compound & symmetry & case & experimental value & functional & remark & result \\
\hline
LuCuNBr & P3m1 & - & - & HSE06+D3(BJ) & - & calculated direct band gap 3.382 eV \\
beta-Fe2PO5 & I41/amd & -0.5% uniaxial strain along [110] & - & r²SCAN & - & magnetization M 0.00 μB per atom \\
rhombohedral KNbO$_{3}$ & - & - & KNbO3 (P4mm): volume = 12.98 Å³/atom (diffraction) & WC & - & mean atomic volume 12.9 Å³ per atom \\
Ta$_{5}$W$_{3}$ & Im$\bar{3}$m, no. 229 & - & - & EAM (force field) & without LO-TO splitting & top zone-centre optical mode 194 cm⁻¹ \\
PtPdSi2 & P21/m & - & - & GGA-PBEsol & - & mean density of states in a window of roughly ±0.2 eV centred on E$_{F}$ 0.237 states/eV per atom \\
Ga3N2As & Imm2 & +6.75% shear strain between [100] and [010] & - & GGA-PBE & - & mean density of states in a window of roughly ±0.2 eV centred on E$_{F}$ 0.046 states/eV per atom; energy difference ΔE with respect to the unstrained lattice 9.353 meV atom⁻¹; τ$_{shear}$ 2.963 GPa \\
MoCu & P4/nmm, no. 129 & - & - & EAM (force field) & doubtful: it relaxed to a cell whose proportions differ from the given one's by over 8% & mean atomic volume 14.5 Å³ per atom \\
Hf3Zr5N8 & P-6m2 & P-6m2 order with 38% unlike pairs & - & MACE-MPA-0 (machine-learned potential) & - & Hill shear modulus 147.1 GPa; VRH-averaged elastic modulus E 367.5 GPa; E − E(P3m1 ordering) -2.210 meV atom⁻¹; Hill-averaged Poisson ratio 0.249; v$_{L}$ (polycrystal) 6.801 km s⁻¹; polycrystalline shear wave velocity 3.932 km s⁻¹ \\
ferroelectric orthorhombic HfO$_{2}$ & - & - & HfO2 (phase not stated): formation enthalpy = -1140 kJ/mol (298 K) & r²SCAN & doubtful: it includes the strain energy of another functional's geometry & enthalpy of formation -3.78 eV atom⁻¹ \\
grattarolaite (Fe$_{3}$PO$_{7}$) & R3m, no. 160 & (0001) plane strained biaxially by +2.4%, remaining dimensions unchanged & unstrained Fe3PO7 (rhombohedral, non-centrosymmetric, R3m): ordered moment = 4.3 μB (powder, for Fe) & GGA-PBE & not the ground state & maximum local spin moment 3.990 μ_B; mean biaxial stress (tension positive) 5.966 GPa \\
Ga4Al2N3As3 & P3m1 & -3% biaxial strain in the (0001) plane, other dimensions held & - & GGA-PBEsol & - & mean density of states in a window of roughly ±0.4 eV centred on E$_{F}$ 0.126 states/eV per atom; energy difference ΔE with respect to the unstrained lattice 21.63 meV atom⁻¹; mean biaxial stress (tension positive) -7.366 GPa \\
ordered In$_{0.625}$Sc$_{0.375}$N & P$\bar{4}$, no. 81 & - & - & SevenNet-l3i5 (machine-learned potential) & - & Hill shear modulus 42.89 GPa; VRH-averaged elastic modulus E 115.6 GPa; E − E(Cmm2 ordering) -1.755 meV atom⁻¹ \\
ordered Cd$_{0.25}$Hg$_{0.75}$S & P3m1, no. 156 & - & - & Stillinger-Weber (force field) & - & mean atomic volume 25.1 Å³ per atom \\
CoNi$_{5}$Al$_{6}$ & P2/m, no. 10 & (001) plane strained biaxially by -2.4%, remaining dimensions unchanged & - & GGA-PBE & - & magnetization M 0.02 μB per atom \\
InAl$_{2}$N$_{3}$ & Cc, no. 9 & (001) plane strained biaxially by -2.25%, remaining dimensions unchanged & - & GGA-PBE & - & effective mass of electrons 0.26 m₀ \\
CuInSe$_{2}$ & P3m1, no. 156 & - & CuInSe2 (chalcopyrite, I-42d): bulk modulus = 53.6 GPa & PET-MAD-S 1.6 (machine-learned potential) & - & B$_{0}$ 55 GPa \\
ordered ZnS$_{0.8}$Se$_{0.2}$ & R3m, no. 160 & -0.75% axial strain in the [11$\bar{2}$0] direction & - & PBE+D3(BJ) & - & effective mass of electrons 0.16 m₀ \\
ZrPtGe & F$\bar{4}$3m, no. 216 & - & ZrPtGe (Pnma): volume = 16.91 Å³/atom (295 K, diffraction) & LDA & - & mean atomic volume 18.7 Å³ per atom \\
rutile NbO$_{2}$ & - & - & NbO2 (I41/a): volume = 11.59 Å³/atom (diffraction) & GGA-PBEsol & - & mean atomic volume 11.6 Å³ per atom \\
CuSnO$_{2}$ & P4/nmm, no. 129 & - & - & LDA & - & mean atomic volume 13.6 Å³ per atom \\
ordered Mg$_{0.5}$Zn$_{0.5}$Se & P3m1, no. 156 & - & - & LDA & - & mean atomic volume 24.0 Å³ per atom \\
Mn$_{2}$CoNi & Pmmm, no. 47 & under 12 GPa & - & r²SCAN & - & calculated E$_{g}$ 0.00 eV \\
zinc-blende InAs & F-43m & +2% biaxial strain in the (001) plane & unstrained InAs (F-43m): band gap = 0.36 eV & LDA & - & calculated E$_{g}$ 0.00 eV \\
Ta5Ge3 & I4/mcm & +1.2% biaxial strain in the (001) plane & - & GGA-PBEsol & - & mean atomic volume 16.5 Å³ per atom \\